Simulation summary

SnSeTe, 2D sheet by PBE -> density of states N(E) averaged over approximately EF ± 0.2 eV 0.661 states/eV per atom
γ-phosphorus(V) nitride, -2.4% biaxial strain parallel to (001) by PBEsol+D3(BJ) -> atomic volume 8.7 Å3/atom [experimental value: unstrained P3N5 (Imm2): volume 9.25 Å³/atom (diffraction)]
CoNi2Cu2 [R3m, No. 160], (0001) in-plane biaxial strain of -1.5%, no out-of-plane cell relaxation by PBEsol -> mean NN distance 2.421 angstrom, shortest bond length from Cu to its first coordination sphere 2.430 angstrom, longest Cu–X distance (X = first-shell neighbor) 2.504 angstrom
chalcopyrite copper indium selenide [I-42d, No. 122], +0.8% biaxial strain parallel to (100) by PBEsol -> atomic volume 24.2 Å3/atom [experimental value: unstrained CuInSe2 (I-42d): volume 24.29 Å³/atom (diffraction)]
Cs2PdC2 [P-3m1, No. 164], at a pressure of 2 GPa by HSE06@PBE -> calculated bandgap 2.75 eV
BaTiO3 (barium titanium oxide) [Amm2, No. 38], -2.4% biaxial strain parallel to (100) by GW (G0W0 from PBEsol) -> calculated bandgap 3.77 eV [experimental value: unstrained BaTiO3 (tetragonal, P4mm): band gap 3.2 eV (approximate)]
Zr2AgCu3 [P3m1] by r2SCAN -> E_f 0.19 eV atom⁻¹
ordered Ta0.75Nb0.25Se2, 2D sheet by LDA -> E_f -0.78 eV atom⁻¹
ordered GeS0.5Se0.25Te0.25 [Pm, No. 6] by rev-vdW-DF2 -> atomic volume 23.5 Å3/atom
TaCuCoAl [P4mm, No. 99] by PBEsol -> ρλ figure of merit for basal-plane transport 9.018 10⁻¹⁶ Ω m², Poisson's ratio from the Hill-averaged bulk and shear moduli 0.303, longitudinal sound velocity vl (polycrystalline) 5.348 km/s, vt (polycrystal) 2.843 km/s, Debye temperature derived from elastic moduli 402.0 K
ordered Na0.5Li0.5Ta0.5Nb0.5O3 [R3, No. 146], +1.2% biaxial strain parallel to (0001) by PBE -> a-axis length 5.453 angstrom, cell length c 13.85 angstrom, ρ 5.584 g/cm3, mean NN distance 1.989 angstrom, shortest bond length from Li to its first coordination sphere 2.228 angstrom, longest Li–X distance (X = first-shell neighbor) 2.311 angstrom
Cr3Ru3AsP2 [Amm2, No. 38] by PBE -> maximum local spin moment 2.670 μB